Calculated properties

formula; space group; case; theory; remark; result; lab value
AgAuInAlS2Se2; C2; -; MACE-MPA-0+D3(BJ) (machine-learned potential); -; formation energy -0.5 eV/atom; -
Ga2STe; P63mc, #186; at p = 2 GPa; PET-OMat-S+D3(BJ) (machine-learned potential); -; lowest optical phonon at the zone centre (negative if imaginary) 24.09 cm⁻¹; -
Mg2Cu3As (magnesium copper arsenide); R-3m, #166; -; HSE06 hybrid DFT; without LO-TO splitting; highest zone-center phonon 274 cm-1; -
β-CoGa; -; biaxially strained by +1% in the (111) plane; DFT (PBEsol); -; lowest optical phonon at the zone centre (negative if imaginary) 229.2 cm⁻¹; -
Mn2Pb2S3Te; Pm, #6; -; HSE06 hybrid DFT; not the ground state; largest spin moment on one atom 4.503 μB; -
CaNb2O6 (calcium niobium oxide); C2/m, #12; biaxially strained by +0.5% in the (001) plane; DFT (PBEsol); without LO-TO splitting; highest zone-center phonon 847 cm-1; unstrained CaNb2O6 (Pbcn): highest zone-centre phonon = 904 cm⁻¹ (powder, FT-Raman at room temperature)
Cr-Fe-Pt compound CrFePt2; I-4m2, #119; -; r2SCAN meta-GGA; without LO-TO splitting; highest zone-center phonon 218 cm-1; -
Au-Cu-In-Sn compound Au2Cu2InSn; I4mm, #107; -; HISS; without LO-TO splitting; highest zone-center phonon 175 cm-1; -